When TlNbO$_2$F$_2$ in #38 is calculated with HSE06, the computed band gap E$_g$ is 3.93 eV.
When wurtzite HgS in #186 is calculated with HSE06, the computed band gap E$_g$ is 0.46 eV. Measurements on HgS (cinnabar (alpha), P3121) find a band gap of 2.1 eV (direct).
We ran LDA on PdGa$_2$ in #225 and found that its computed band gap E$_g$ is 0.00 eV.
We ran HSE06 on SrBe3O4 in P-62c and found that its computed band gap E$_g$ is 5.73 eV.
When Pr$_2$O$_2$Te in #139 is calculated with HSE06 (remark: 4f levels left out), the computed band gap E$_g$ is 2.40 eV. As measured, it has an optical gap of 2.6 eV (roughly, at an unstated temperature, from a diffuse-reflectance Tauc plot, on a powder).
When CaTa4O11 in P6322 is calculated with HSE06, the computed band gap E$_g$ is 5.16 eV. In experiments on CaTa4O11 (P6322), the band gap is 4.4 eV (powder).
When Rb4Zn9Sb14 in C2/c is calculated with HSE06, the computed band gap E$_g$ is 0.00 eV.
We ran HSE06 on In$_2$Se$_3$ in #8 and found that its computed band gap E$_g$ is 1.23 eV. In the lab, In2Se3 (phase not stated) shows a band gap of 1.3 eV (indirect, bulk).
When YSiBrF4 in P21/m is calculated with HSE06, the computed band gap E$_g$ is 3.05 eV.
We ran HSE06 on CuBe$_2$GaSe$_4$ in #121 and found that its computed band gap E$_g$ is 2.78 eV.
When ThCr2Si2-type SrPd2Sb2 in I4/mmm is calculated with r2SCAN+rVV10, the computed band gap E$_g$ is 0.00 eV. In experiments on it, the band gap is 0 eV (a metal, no gap).
We ran HSE06 on β-V$_2$O$_5$ in #11 and found that its computed band gap E$_g$ is 2.89 eV. Experimentally, V2O5 (Pmmn) has a band gap of 2.34 eV.
When NaZnSb in #62 is calculated with G0W0 with spin-orbit coupling, the computed band gap E$_g$ is 0.73 eV.
When Cs$_3$KRe$_2$N$_6$ in #36 is calculated with DD-r2SCANH with spin-orbit coupling, the computed band gap E$_g$ is 3.24 eV.
We ran HSE06 on KGe2AsTe in P42 and found that its computed band gap E$_g$ is 0.59 eV.
We ran HSE06 on Na$_2$CaNb$_4$O$_8$ in #64 and found that its computed band gap E$_g$ is 2.21 eV.